DFT results

| crystal | symmetry | system | functional | remark | result | measured |
|---|---|---|---|---|---|---|
| orthorhombic tridymite (silica) | C222_1, orthorhombic | uniaxial strain ε = -0.8% along [100] | r2SCAN | - | cell volume per atom 14.7 A^3/atom | unstrained SiO2 (C2221): volume 15.08 Å³/atom (diffraction) |
| rock-salt calcium oxide | Fm-3m, cubic | uniaxial strain ε = -0.8% along [110] | PBEsol | - | static dielectric constant 15.2 | unstrained CaO (Fm-3m): static permittivity 11.8 (283 K, at 2 MHz) |
| Na2PtSe2 | Cmc2_1, orthorhombic | - | SevenNet-0 (machine-learned potential) | - | formation energy -0.83 eV per atom | - |
| TaTi2Mo9 | Immm, orthorhombic | - | EAM (force field) | - | cell volume per atom 16.1 A^3/atom | - |
| Ba2SeH2 | P-3m1, trigonal | - | LDA | - | cell volume per atom 25.5 A^3/atom | - |
| YBiO2S | P3m1 | - | PBEsol | - | crystallographic density Dx 7.034 g/cm³; mean nearest-neighbour distance 2.396 Å; unit cell dimension a 3.836 Å; unit cell dimension c 6.707 Å; mean bond length between the Y site and its 4 nearest neighbours 2.278 Å | - |
| ordered Mg0.5Zn0.5S0.5Se0.5 | P-4m2, tetragonal | - | N12 | - | lowest q = 0 optical phonon frequency ν_opt (minus sign if imaginary) 43.99 cm⁻¹; ⟨ε∞⟩ 5.119; directionally averaged long-wavelength refractive index 2.263; birefringence n∥ − n⊥ relative to the optic axis -0.035 | - |
| Na2ThSb2 | P-3m1, trigonal | - | r2SCAN | doubtful | harmonic average of the effective mass of holes over crystal directions 0.414 m_e | - |